Q: What does r2SCAN meta-GGA give for the (001) surface of NbIrSi in Pnma (7.3 Å film)?
A: The surface energy is 2.93 J/m².

Task: estimate the optB88-vdW result for a 2D sheet of Ca2CuO2Br2.
Answer: work function 5.47 eV

Q: What does r2SCAN meta-GGA give for neutral O_i in Hf3P2 in Pnma (40-atom cell, Hf-rich) (remark: doubtful: it includes the strain energy of another functional's geometry)?
A: The defect formation energy is -4.31 eV.

Q: What does DFT (PBEsol) give for a (11-20) slab of HfMoN2 in P-6m2 (7.3 Å film)?
A: The density of states within about 0.2 eV of the Fermi level is 0.545 states/eV per atom.

Q: What does r2SCAN meta-GGA give for the (001) surface of HfGeO4 in I41/a (10.6 Å film)?
A: The electron affinity is 3.85 eV.

Task: estimate the HSE06+D3(BJ) result for ordered Cd0.25Zn0.75O in P3m1.
Answer: calculated widest gap near the Fermi level 1.649 eV and calculated gap between filled and empty levels 1.649 eV
In the lab, Cd0.25Zn0.75O (alloy, P63mc) shows a band gap of 2.46 eV (film, near-band-edge luminescence).

Q: What does PET-MAD-S 1.6+D3(BJ) (machine-learned potential) give for a 2D sheet of CdTeMoO6 in P-421m (2 layers)?
A: The cleavage energy is 0.59 J/m².

Task: estimate the PET-OMat-S+D3(BJ) (machine-learned potential) result for neutral Te_Sb (site 2 of 5) in BiSb5Se3Te6 in P1 (30-atom cell, from the pure elements).
Answer: defect formation energy 0.80 eV

Q: What does DFT (PBEsol) give for a (100) slab of AlH3 in Pnnm (8.1 Å film)?
A: The distance between the film's outermost nuclei is 8.253 Å and the shortest distance between two atoms is 1.583 Å.

Task: estimate the DFT (PBEsol) result for a (010) slab of ordered PdSi0.5Ge0.5 in Pmc21 (6.2 Å film).
Answer: mean distance to the nearest neighbour 2.430 Å, distance between the film's outermost nuclei 4.918 Å and shortest distance between two atoms 2.366 Å

Q: What does DFT (PBE) give for Sn_Si in CoNi3Si8 in Pm-3m (1 in 16)?
A: The substitution energy is 1.46 eV.

Q: What does DFT (PBE) give for A15 Mo3Os in Pm-3n?
A: The density of states within about 0.4 eV of the Fermi level is 0.970 states/eV per atom.

Task: estimate the DFT (PBE) result for a sheet of WSTe.
Answer: lattice constant a 3.367 Å, mean distance to the nearest neighbour 2.538 Å, height between the outermost atoms 3.392 Å and mean distance from W to its 6 nearest neighbours 2.585 Å

Q: What does r2SCAN meta-GGA give for a 2D sheet of V2F3Br3?
A: The mean distance to the nearest neighbour is 2.190 Å, the height between the outermost atoms is 2.479 Å, the lattice constant a is 5.956 Å and the mean distance from F to its 2 nearest neighbours is 1.994 Å.

Task: estimate the DFT (PBEsol) result for Cu_Co in Co in Fm-3m (1 in 27).
Answer: density of states within about 0.4 eV of the Fermi level 1.129 states/eV per atom, spin polarisation near the Fermi level -64.91 %, net spin moment of the cell 42.18 μB and largest spin moment on one atom 1.694 μB

Task: estimate the MACE-MPA-0 (machine-learned potential) result for neutral V_Si (site 3 of 6) in Si6Ge5Sn in P1 (24-atom cell, from the pure elements).
Answer: defect formation energy 1.27 eV

Task: estimate the DFT (PBEsol) result for neutral N_i in CrB-type CaSi (32-atom cell).
Answer: largest shift of a host atom 0.230 Å

Task: estimate the DFT (PBEsol) result for ordered Mg0.75Zn0.25O in Pm-3m.
Answer: density 4.444 g/cm³, mean distance to the nearest neighbour 2.114 Å, lattice constant a 4.228 Å, mean distance from Zn to its 6 nearest neighbours 2.114 Å and mean distance from Mg to its 6 nearest neighbours 2.114 Å

Task: estimate the HSE06 hybrid DFT result for a (11-20) slab of O3-NaCoO2 (7.2 Å film).
Answer: calculated smallest direct gap 2.423 eV

Task: estimate the DFT (PBE) result for neutral V_In (site 1 of 2) in In2Ga3AlN6 in P3m1 (36-atom cell).
Answer: net spin moment of the cell 3 μB and largest spin moment on one atom 0.541 μB

Q: What does r2SCAN meta-GGA give for a (110) slab of chalcopyrite CuInSe2 in I-42d (6.1 Å film)?
A: The electron affinity is 4.36 eV.
When CuInSe2 (chalcopyrite, I-42d) is measured, the electron affinity is 4.58 eV (300 K).

Q: What does DFT (PBE) give for Pb4Hf2ZrSnO12 in Amm2 (remark: doubtful: it includes the strain energy of another functional's geometry)?
A: The energy of formation is -2.29 eV per atom.

Task: estimate the PET-OMat-S (machine-learned potential) result for neutral Ge_Ga in Ga2Al2GeO8 in C2/m (26-atom cell, from the pure elements).
Answer: defect formation energy 2.22 eV

Q: What does EAM (force field) give for PtAgCu3 in R3m?
A: The shear modulus (Hill average) is 37.32 GPa, the Young's modulus (Hill average) is 102.9 GPa, the elastic constant C11 is 210.9 GPa, the elastic constant C12 is 119.4 GPa, the elastic constant C13 is 97.95 GPa and the elastic constant C33 is 219.2 GPa.